First-principles data

At the r2SCANh level, PrY7Ta24N48 [Cm, #8] (remark: 4f levels left out) shows a calculated bandgap energy of 1.40 eV.
In the lab, BaGdCuSe3 (Cmcm) shows an optical gap of 1.96 eV (at an unstated temperature, by diffuse reflectance). At the r2SCAN+rVV10 level, BaGdCuSe3 [Cmcm, #63] shows a calculated bandgap energy of 1.23 eV.
According to DD-RSH-CAM with spin-orbit coupling, BiAuO2 [Cmcm, #63] has a calculated bandgap energy of 1.74 eV.
According to hybrid DFT (HSE06), MgHg2CdTe4 [I-42m] has a calculated bandgap energy of 1.11 eV.